We ran PET-OMAD-S (machine-learned potential) on Pb3ZnSTe3 [Amm2] and found that its bulk modulus B is 34 GPa. When BaZnOS [P63mc] is calculated with PBEsol+U (remark: without LO-TO splitting), the top zone-centre optical mode is 592 1/cm. We ran DFT-PBEsol on Mg2PbS3 [P-3m1] (+2% biaxial strain in the (0001) plane) and found that its atomic volume is 20.6 Å^3/atom. When Hf2SnS4TeSe [Cm] (+3.38% shear strain between [100] and [010]) is calculated with r2SCAN+D3(BJ), the N(E) within ~0.2 eV of EF is 0.225 states/eV per atom, the strain energy is 2.258 meV/atom and the shear stress component is 0.368 GPa. We ran DFT-PBEsol on Be2SnGeP4 [I-4] (-1.5% biaxial strain in the (001) plane, other dimensions held) (remark: without LO-TO splitting) and found that its top zone-centre optical mode is 647 1/cm. We ran WC on Pb2SeTe [P3m1] (at 0.5 GPa) and found that its calculated minimum direct band gap is 0.796 eV. As measured, PbSe0.5Te0.5 (alloy, Fm-3m) at ambient pressure has a band gap of 0.3 eV (300 K, optical gap). When AgInC4P2N2 [Cmm2] is calculated with PET-OMAD-S (machine-learned potential), the lowest optical-branch frequency at the BZ center (negative for an imaginary mode) is 48.60 1/cm. When PtPd2Li [P4/mmm] is calculated with DFT-PBEsol, the N(E) within ~0.2 eV of EF is 0.781 states/eV per atom, the avg. Fermi velocity vF is 3.879 10⁵ m/s, the Voigt–Reuss–Hill shear modulus is 65.31 GPa, the Hill Young's modulus EH is 173.2 GPa, the C11 is 215.7 GPa and the C12 is 123.2 GPa. When ScClBr2 [C2/m] is calculated with HSE06+BSE, the binding energy of the first direct exciton is 1.139 eV, the optical gap (lowest bright exciton) is 3.328 eV and the refractive index at 589 nm including excitonic effects is 2.110. When ReSn4 [Fmmm] (on the lattice of MnSn4) is calculated with DFT-r2SCAN, the N(E) within ~0.4 eV of EF is 0.425 states/eV per atom and the highest zone-center phonon frequency of the computed cell is 188.2 1/cm. We ran TPSS on SrZn2Y [Fm-3m] and found that its atomic volume is 25.0 Å^3/atom. When CdGa2Te4 [P-42m] is calculated with DFT-PBEsol (remark: without LO-TO splitting), the top zone-centre optical mode is 221 1/cm. When CdGa2Te4 (I-4) is measured, the highest zone-centre phonon is 234 cm⁻¹ (Raman scattering). When NaTlCaS2 [C2/m] is calculated with DFT-PBEsol, the vt (polycrystal) is 1.386 km/s and the Debye temperature from elastic constants is 159.7 K. When HfWSe2Te2 [P-6m2] is calculated with r2SCAN+rVV10, the atomic volume is 24.9 Å^3/atom. When Ga3Al2PAs4 [R3m] is calculated with DD-r2SCANH, the calculated minimum direct band gap is 2.050 eV. When ramsdellite TiO2 is calculated with DFT-PBEsol, the calculated minimum direct band gap is 2.686 eV. Experimentally, TiO2 (anatase, I41/amd) has a smallest direct gap of 3.5 eV. When Ag2ScInBr6 [R3] is calculated with PET-MAD-S 1.6 (machine-learned potential), the Voigt–Reuss–Hill shear modulus is 6.62 GPa, the Hill Young's modulus EH is 18.39 GPa, the C11 is 38.26 GPa, the C12 is 24.56 GPa, the C13 is 21.62 GPa and the C33 is 35.83 GPa. We ran DFT-PBEsol on NaLiIn2Te4 [I-4] (+4.5% shear strain between [001] and [100]) and found that its static dielectric constant κ is 9.7. We ran DFT-r2SCAN on AlSb [F-43m] (-1.5% biaxial strain in the (110) plane) and found that its calculated minimum direct band gap is 2.086 eV. As measured, unstrained AlSb (F-43m) has a smallest direct gap of 2.22 eV (300 K). When Pb2CdSnTe4 [P4mm] (-2.4% biaxial strain in the (110) plane, other dimensions held) is calculated with optB88-vdW, the N(E) within ~0.2 eV of EF is 0.120 states/eV per atom, the strain energy is 14.26 meV/atom and the ⟨σ∥⟩ (tension positive) is -2.991 GPa. When Ba2IrO4 [I4/mmm] (+1.2% shear strain between [100] and [001]) is calculated with DFT-HSE06, the lowest optical-branch frequency at the BZ center (negative for an imaginary mode) is 94.75 1/cm. When CaYAu2Li2 [Cm] is calculated with r2SCAN+SOC, the atomic volume is 20.9 Å^3/atom. When Li2GaRhO4 [P2/m] is calculated with DFT-PBEsol, the lowest optical-branch frequency at the BZ center (negative for an imaginary mode) is 163.8 1/cm, the mean high-frequency relative permittivity is 5.153 and the directionally averaged long-wavelength refractive index is 2.270. We ran DFT-PBEsol on ScAl4As5 [I-4] and found that its Debye temperature from elastic constants is 297.9 K.